With SevenNet-l3i5 (machine-learned potential), we obtain for NbAlW2Ru4Co8 (#107) an average volume per atom of 13 Å³/atom. With DFT-r2SCAN, we obtain for Zr3NiO (Cmcm) (-1% biaxial strain in the (001) plane) an average volume per atom of 16 Å³/atom. Calculations on SrAg2SeTe (#156) (biaxial ε_∥ = -3%, (10-10) plane) with DFT-r2SCAN yield an average volume per atom of 26 Å³/atom. With DFT-r2SCAN, we obtain for IrSb (#216) an average volume per atom of 25 Å³/atom. Calculations on MgInSnBi (#99) with DFT-r2SCAN yield an average volume per atom of 27 Å³/atom. With DFT-HSE06, we obtain for Pb3Cl4Br2 (#164) an average volume per atom of 30 Å³/atom. Calculations on ordered HgS0.25Se0.25Te0.5 (#82) (biaxial ε_∥ = +2.4%, (100) plane) with DFT-PBEsol yield an average volume per atom of 31 Å³/atom. With vdW-DF-cx, we obtain for C18H10Br2N2O4 (#14) an average volume per atom of 11 Å³/atom. In the lab, C18H10Br2N2O4 (P21/c) shows a volume of 11.17 Å³/atom (298 K, diffraction). With PET-OMat-S (machine-learned potential), we obtain for Ag4MoTe4 (I-42m) an average volume per atom of 30 Å³/atom. With DFT-PBEsol, we obtain for Lu3IrO (#167) an average volume per atom of 18 Å³/atom. Calculations on Rb2MnI6 (#225) with DFT-r2SCAN yield an average volume per atom of 40 Å³/atom. With DFT-HSE06, we obtain for SiN (Pnnm) an average volume per atom of 12 Å³/atom. Calculations on Mn2IrRh2PtAl2 (P-4m2) (P-4m2 order with 33% unlike pairs) with SevenNet-l3i5 (machine-learned potential) yield an average volume per atom of 14 Å³/atom. With DFT-PBEsol, we obtain for ZrAu4 (#87) (biaxial ε_∥ = -1%, (001) plane) an average volume per atom of 17 Å³/atom. With DFT-PBEsol, we obtain for Pt3Cu7 (#8) an average volume per atom of 13 Å³/atom. With DFT-PBEsol, we obtain for sodium chloride (#160) (biaxial ε_∥ = +3%, (11-20) plane) an average volume per atom of 30 Å³/atom. Experimentally, unstrained NaCl (Fm-3m) has a volume of 22.42 Å³/atom (295 K, diffraction). With SevenNet-0 (machine-learned potential), we obtain for FePd2Ag (P4/mmm) (remark: doubtful: it relaxed to a cell whose proportions differ from the given one's by over 8%) an average volume per atom of 15 Å³/atom. With optB86b-vdW, we obtain for La2Y2In2O (#139) an average volume per atom of 27 Å³/atom. Calculations on ordered GeS0.2Te0.8 (#44) with DFT-PBEsol yield an average volume per atom of 25 Å³/atom. With DFT-PBEsol, we obtain for CoPt3 (#221) (-1.5% axial strain in the [110] direction) an average volume per atom of 14 Å³/atom. When unstrained CoPt3 (Pm-3m) is measured, the volume is 14.06 Å³/atom (diffraction). With DFT-r2SCAN, we obtain for alpha-molybdenum monoboride (6 GPa) an average volume per atom of 10 Å³/atom. As measured, MoB (I41/amd) at ambient pressure has a volume of 10.23 Å³/atom (diffraction). Calculations on carbon ditelluride (#136) with HSE06+D3 yield an average volume per atom of 40 Å³/atom. With PET-OMAD-S+D3(BJ) (machine-learned potential), we obtain for O1-nickel dioxide (#164) (-3% axial strain in the [0001] direction) an average volume per atom of 9 Å³/atom. Calculations on rock-salt MgS (Fm-3m) with DFT-HSE06 yield an average volume per atom of 18 Å³/atom. Measurements on it find a volume of 17.61 Å³/atom (diffraction).